Calculated properties

At the DFT-LDA level, zirconium(IV) selenide (ZrSe2) (R-3m) (at p = 1 GPa) shows a volume of 24.2 Å³/atom.
According to vdW-DF2, ZrMoSe4 (Pmmn) (fixed ZrMoS4 cell) has a computed band gap of 0.00 eV.
At the GGA-PBEsol level, Ti3MoNi2 (P4/mmm) shows a bulk modulus of 173 GPa.
Experiment gives ZrN (Fm-3m) a plasma energy of 8.08 eV (film, Drude-Lorentz fit to a published dielectric function), a plasma energy of 8.07 eV (film, 295 K, Drude-Lorentz fit to published optical spectra) and a plasma energy of 7.35 eV (film, 295 K, Drude-Lorentz fit to published optical spectra). At the GGA-PBEsol level, rocksalt zirconium(III) nitride (Fm-3m) (uniaxial [001] strain of -2.4%) shows a density of states within about 0.2 eV of the Fermi level of 0.318 states/eV per atom, a mean Fermi velocity of 10.37 10⁵ m/s, a Drude plasma energy (mean over directions) of 9.009 eV, a Drude plasma energy (in the basal plane) of 8.931 eV, a Drude plasma energy (along c) of 9.163 eV and a resistivity times mean free path, ρλ (mean over directions) of 6.530 10⁻¹⁶ Ω m².
In experiments on unstrained SrMoO4 (I41/a), the highest zone-centre phonon is 888 cm⁻¹ (spontaneous Raman). At the GGA-PBEsol level, strontium molybdate(VI) (SrMoO4) (R-3m) (fixed SrUO4 cell) (remark: doubtful: two programs disagree under PBEsol; without LO-TO splitting) shows a top optical phonon of 744 cm-1.
At the r²SCAN+SOC level, HfTiRh6 (P4/mmm) shows a density of states within about 0.2 eV of the Fermi level of 0.858 states/eV per atom.
At the MS1 level, Cd2AlNO2 (Cmc21) (remark: doubtful) shows a hole mass (harmonic mean over directions) of 2.504 m_e.
At the r²SCAN level, Au2Cd (Immm) shows a bulk modulus of 120 GPa.
Experimentally, InSb (F-43m) has a thermal conductivity of 0.16 W/(cm K) (300 K, lattice part, n-type). Experimentally, unstrained InSb (F-43m) has a thermal conductivity of 16 W/(m K) (300 K, lattice part). Experimentally, unstrained InSb (cubic, F-43m) has a thermal conductivity of 0.17 W/(cm K) (300 K). According to PET-OMat-S (machine-learned potential), zincblende indium monoantimonide (F-43m) (uniaxial [001] strain of +2.4%) has a mean lattice thermal conductivity at 300 K of 11.03 W/(m K), a lattice thermal conductivity across the c axis at 300 K of 10.71 W/(m K), a lattice thermal conductivity along the c axis at 300 K of 11.67 W/(m K) and a mean lattice thermal conductivity at 300 K with a single isotope of each element of 11.08 W/(m K).
At the vdW-DF2 level, ZnLaScCd (F-43m) (remark: doubtful: it includes the strain energy of another functional's geometry) shows an energy of formation of -0.30 eV/atom.
At the TASK level, MgCr2SnO6 (R3) shows a net moment of 0.60 μB/atom.
At the PET-OMat-S (machine-learned potential) level, Ru3Ni2 (Cmmm) (remark: without LO-TO splitting) shows a top optical phonon of 322 cm-1.
According to PET-OMat-S (machine-learned potential), FeAuNi (I4mm) (remark: without LO-TO splitting) has a top optical phonon of 245 cm-1.
According to PBE0-1/3, Sc2GaN3 (P-3m1) (-0.5% biaxial strain in the (0001) plane) has a computed band gap of 3.22 eV.
According to GGA-PBEsol, ordered Ba0.8Sr0.2O (I4/m) (remark: without LO-TO splitting) has a top optical phonon of 301 cm-1.
According to r²SCAN+D3(BJ), AsPO2F6 (P-1) has a volume of 12.8 Å³/atom.
According to GGA-PBEsol, zincblende cadmium(II) telluride (F-43m) ([001]–[110] shear strain: +3%) has an energy relative to the unstrained cell of 1.903 meV/atom and a shear stress of 0.595 GPa.
According to r²SCAN, CMo2 (P-3m1) has a density of states within about 0.4 eV of the Fermi level of 0.494 states/eV per atom.
At the r²SCAN+rVV10 level, palladium(II) selenite (PdSeO3) (P21/m) ((001)-plane biaxial strain: -0.8%) shows a lowest optical phonon at the zone centre (negative if imaginary) of 100.0 cm⁻¹.
At the DFT-LDA level, AgAuNi10 (C2/m) shows a computed band gap of 0.00 eV.
According to MACE-MPA-0 (machine-learned potential), CaAg2Sn3 (P6/mmm) has an energy of formation of -0.15 eV/atom.
According to r²SCAN, MgCd3Hg2Te6 (P3m1) (uniaxial [1-100] strain of +2.4%) has a mean transverse strain of -0.798 %.
According to r²SCAN, AuBiS2 (R-3m) ((0001)-plane biaxial strain: -0.75%) (remark: without LO-TO splitting) has a top optical phonon of 392 cm-1.
At the PET-MAD-S 1.6 (machine-learned potential) level, Ta3Ru (Pm-3n) shows a volume of 16.7 Å³/atom.
At the r²SCAN level, Rb3RhH6 (Fm-3m) (-2.4% uniaxial strain along [110]) (remark: without LO-TO splitting) shows a top optical phonon of 1947 cm-1.
At the PET-OMat-S (machine-learned potential) level, inverse Heusler Mn2FeGa (F-43m) ((001)-plane biaxial strain: -3%) (remark: without LO-TO splitting) shows a top optical phonon of 277 cm-1.
According to PET-MAD-S 1.6 (machine-learned potential), CdZn4Te4S (I-4) has a volume of 27.6 Å³/atom.
At the optB88-vdW level, ordered Sn0.25Ge0.625Si0.125 (R3m) shows a computed band gap of 0.00 eV.
According to r²SCAN, YPdGa6 (P4/mmm) (remark: without LO-TO splitting) has a top optical phonon of 274 cm-1.
According to EAM (force field), Ti2CuAl9 (P-3m1) (remark: without LO-TO splitting) has a top optical phonon of 304 cm-1.
According to GGA-PBEsol, zinc-blende SiGe (F-43m) (+1% biaxial strain in the (110) plane) has a volume of 21.6 Å³/atom.
At the MS2 level, indium metal (In) (Cmcm) shows a density of states within about 0.2 eV of the Fermi level of 0.464 states/eV per atom.